Simulation summary

Within r2SCAN, Mn$_3$FeS$_4$ in P-43m is found to have a distance to the convex hull of 91 meV per atom, a cohesion energy of 4.16 eV per atom and a mass density of 3.28 g/cm³. BaMn2FeSi2O9 in C2 was studied in r2SCAN+U, where its occupation n_3p per Si atom equals 0.9, its mean energy of the filled silicon 3p states measured from the valence band edge equals -5.61 eV, its occupation n_2p per O atom equals 5.2 and its mean energy of the filled oxygen 2p states measured from the valence band edge equals -3.83 eV. Within r2SCAN, Sr6PtAu5 in Cmmm is found to have a mean imaginary dielectric constant ε₂ due to interband transitions at wavelengths of 800 to 2500 nm of 4.0. Within r2SCAN, A15 Ta is found to have a volume per atom of 18.5 A^3/atom. In the lab, Ta (P-421m) shows a volume of 18.44 Å³/atom (295 K, diffraction).